Simulation summary

| crystal | symmetry | system | method | remark | volume [Å³/atom] | experiment |
|---|---|---|---|---|---|---|
| orthorhombic Ti-W-Pt-Cu compound TiWPtCu | Pmmm | - | SCAN+rVV10 | - | 14 | - |
| B2 PdIn | - | -1% biaxial strain in the (111) plane | r²SCAN+rVV10 | - | 17 | - |
| trigonal Mg-Y-Ni-Ga compound MgYNi₂Ga₂ | P3̄m1 | - | r²SCAN+rVV10 | - | 16 | - |
| rhombohedral As₄Se₃ | R3̄m | - | r²SCAN+D3(BJ) | - | 23 | - |
| Cd8SeTe7 | P-42m | - | r2SCAN | - | 34 | - |
| rhombohedral Mg₃S₂Se | R3m | - | LDA | doubtful: the cell isn't fully relaxed | 24 | - |
| Cs2Li2SSe | P4mm | - | PET-OMat-S (machine-learned potential) | - | 28 | - |
| wurtzite CdTe | - | -0.75% biaxial strain in the (11-20) plane | Stillinger-Weber (force field) | - | 34 | unstrained CdTe (F-43m): volume = 34.01 Å³/atom (diffraction) |
| orthorhombic Ba-Zn-Sn compound BaZnSn | Cmcm | - | HSE06 | - | 32 | BaZnSn (P63/mmc): volume = 31.37 Å³/atom (diffraction) |
| tetragonal Sc-W-Ru compound Sc₃WRu₄ | P4/mmm | - | PBEsol | - | 16 | - |
| monoclinic Ca₄As₂ClBr | P2/m | - | r2SCAN | - | 28 | - |
| high-pressure δ-V₂O₅ | - | +4.5% biaxial strain in the (010) plane | r2SCAN | - | 11 | unstrained V2O5 (Pmmn): volume = 12.65 Å³/atom (diffraction) |
| monoclinic calcium vanadium oxide Ca₂V₂O₇ | C2/m | - | PET-OMAD-S (machine-learned potential) | - | 15 | - |
| Ti₂AlN MAX phase | - | +2% uniaxial strain along [1-100] | r2SCAN | - | 13 | - |
| trigonal Sn₃S₅Te | P3m1 | - | vdW-DF3-opt1 | - | 24 | - |
| HfTi4VN6 | P3m1 | - | PET-OMat-S (machine-learned potential) | - | 10 | - |
| monoclinic Ni-Au-Bi compound NiAuBi₃ | P2₁/m | - | PET-OMat-S (machine-learned potential) | - | 25 | - |
| Y4Zr | I4/m | - | r²SCAN+D3(BJ)+SOC | - | 30 | - |
| monoclinic Mg₃Zn₃GeO₈ | C2/m | - | rigid-ion Morse (force field) | - | 10 | - |
| orthorhombic Pt-Ni-Cu-Ru compound PtNiCuRu | Pmmm | - | HSE06 | - | 13 | - |
| rhombohedral NaGeAs | R3m | - | r2SCAN | - | 23 | - |
| tetragonal lanthanum copper silicide LaCuSi₃ | I4mm | - | r2SCAN | - | 18 | - |
| tetragonal Ru-In compound RuIn₃ | P4₂/mnm | +0.8% uniaxial strain along [110] | PBEsol | - | 22 | - |
| trigonal platinum arsenide PtAs | P3̄m1 | - | rMS-RPBEl | - | 19 | - |